DFT results

| Compound | Symmetry | Case | lab value | Functional | Remark | Result |
|---|---|---|---|---|---|---|
| HfSSe | - | isolated sheet | - | DFT (PBE) | - | ionisation energy 5.68 eV |
| CoNiSi$_{4}$ | P4/mmm | uniaxial [001] strain of -0.75% | - | DFT (PBE) | - | lattice parameter along the a axis 3.824 Å; unit cell dimension c 5.326 Å; theoretical density 4.903 g/cm^3; mean NN distance 2.322 Å; shortest Ni–X distance (X in the first shell) 2.343 Å; maximum distance from Ni to its first-shell neighbors 2.343 Å |
| Mg$_{3}$FeTe$_{4}$ | P$\bar{4}$m2 | +2.4% (110) biaxial strain | - | DFT-LDA | - | lattice parameter along the a axis 4.393 Å; unit cell dimension c 12.70 Å; theoretical density 4.338 g/cm^3; mean NN distance 2.682 Å; shortest Te–X distance (X in the first shell) 2.546 Å; maximum distance from Te to its first-shell neighbors 2.784 Å |
| MgSe | F$\bar{4}$3m | at the lattice parameters of MgS | - | r2SCAN+D4 | - | Poisson's ratio (Voigt–Reuss–Hill average) 0.444 |
| W$_{2}$As$_{3}$ | C2/m | uniaxial [100] strain of +1.6% | - | PET-OMat-S (machine-learned potential) | - | strain-induced change in total energy 1.800 meV/atom; stress along the uniaxial loading direction (positive for tension) 2.000 GPa |
| Ba$_{3}$Si$_{6}$N$_{4}$O$_{9}$ | P3 | +1.5% (0001) biaxial strain | - | DFT (PBEsol) | - | strain-induced change in total energy 3.724 meV/atom; avg. in-plane stress (+ = tension) 3.007 GPa |
| Pt$_{3}$Zn$_{3}$Sn$_{2}$ | Pmm2 | - | - | DFT (PBEsol) | - | lattice parameter along the a axis 4.079 Å; b 5.715 Å; theoretical density 12.56 g/cm^3; mean NN distance 2.639 Å |
| LiZnPS$_{4}$ | I$\bar{4}$ | - | optical gap 3.38 eV (at an unstated temperature) | HSE06@PBE | - | calculated E$_{g}$ 3.81 eV |
| WMoTe$_{4}$ | - | isolated sheet, +2% uniaxial strain along the shortest lattice vector, other dimensions fixed | - | DFT (PBEsol) | - | mean NN distance 2.731 Å; geometric thickness (center to center of the outermost atoms) 4.116 Å; shortest W–X distance (X in the first shell) 2.693 Å; maximum distance from W to its first-shell neighbors 2.849 Å |
| B$_{4}$P$_{2}$AsSb | Pmm2 | uniaxial [001] strain of +1% | - | r2SCAN meta-GGA | without LO-TO splitting | highest optical phonon frequency at Γ 734 cm-1 |
| InTaO$_{4}$ | Cmc2$_{1}$ | at the lattice parameters of TlTaO$_{4}$ | - | DFT (PBE) | - | mean NN distance 2.019 Å; average In-site bond length (6 nearest neighbors) 2.333 Å |
| NbMnFe$_{4}$ | P$\bar{6}$m2 | +3% (0001) biaxial strain | - | DFT (PBE) | - | magnetic moment 1.77 Bohr magnetons per atom |
| In$_{3}$Te$_{4}$ | Fd$\bar{3}$m | - | - | MACE-MPA-0 (machine-learned potential) | - | volume 34.8 A^3/atom |
| Pb$_{3}$STe$_{2}$ | I4/mmm | - | - | PET-MAD-S 1.6 (machine-learned potential) | without LO-TO splitting | highest optical phonon frequency at Γ 165 cm-1 |
| Y$_{6}$ScInN$_{8}$ | C2/m | +4.5% axial strain along [100] at fixed cross-section | - | r2SCAN meta-GGA | - | CBM effective mass 0.30 m_0 |
| Mn$_{2}$PtPd | Pmmm | uniaxial [100] strain of +2.4% | - | DFT (PBEsol) | - | volume 14.1 A^3/atom |